Calculations on fcc Sc with DFT-PBEsol yield a mass per unit volume of 3.166 g cm⁻³, an average nearest-neighbor distance of 3.219 angstrom, an a-axis length of 4.552 angstrom and a smallest separation between any scandium atom and another atom of 3.219 angstrom. Experiment gives Sc (Fm-3m) a = 4.541 Å (diffraction). Experiment gives Sc (α, P63/mmc) a density of 2.989 g/cm³ (273 K).

With DFT-r2SCAN, we obtain for In2BP2As (Imm2) a mass per unit volume of 4.953 g cm⁻³, an average nearest-neighbor distance of 2.199 angstrom, an a-axis length of 3.863 angstrom, a lattice parameter b of 11.57 angstrom, a unit-cell parameter c of 5.660 angstrom and a mean bond length between the B site and its 4 nearest neighbours of 2.108 angstrom.

Calculations on CoNi6Al (P4/mmm) with DFT-PBE yield a mass per unit volume of 8.166 g cm⁻³, an average nearest-neighbor distance of 2.486 angstrom, an a-axis length of 3.539 angstrom, a unit-cell parameter c of 7.111 angstrom and a mean bond length between the Co site and its 12 nearest neighbours of 2.488 angstrom.

Calculations on Sn2In3AuAg2 (Pm) with DFT-PBE yield a mass per unit volume of 8.410 g cm⁻³, an average nearest-neighbor distance of 2.834 angstrom, an a-axis length of 5.690 angstrom, a lattice parameter b of 4.533 angstrom, a unit-cell parameter c of 7.614 angstrom and a ∠(a, c) of the conventional cell of 91.10 °.

Calculations on Mg6ZnSe7 (R-3m) with DFT-PBE yield a mass per unit volume of 4.384 g cm⁻³, an average nearest-neighbor distance of 2.739 angstrom, an a-axis length of 3.882 angstrom, a unit-cell parameter c of 66.52 angstrom and a mean bond length between the Se site and its 6 nearest neighbours of 2.744 angstrom.

With PBE+D3(BJ), we obtain for InB3N3As (Pmm2) a mass per unit volume of 3.121 g cm⁻³, an average nearest-neighbor distance of 1.528 angstrom, an a-axis length of 2.676 angstrom, a lattice parameter b of 6.234 angstrom, a unit-cell parameter c of 8.423 angstrom and a mean bond length between the In site and its 2 nearest neighbours of 2.166 angstrom.

With DFT-r2SCAN, we obtain for Ga2ScBN4 (P3m1) a mass per unit volume of 4.816 g cm⁻³, an average nearest-neighbor distance of 1.817 angstrom, an a-axis length of 3.141 angstrom, a unit-cell parameter c of 10.14 angstrom and a mean bond length between the Ga site and its 4 nearest neighbours of 1.940 angstrom.

Calculations on Li2PbNBi (P4mm) with DFT-PBEsol yield a mass per unit volume of 7.774 g cm⁻³, an average nearest-neighbor distance of 2.336 angstrom, an a-axis length of 3.336 angstrom, a unit-cell parameter c of 8.523 angstrom and a mean bond length between the N site and its 4 nearest neighbours of 2.017 angstrom.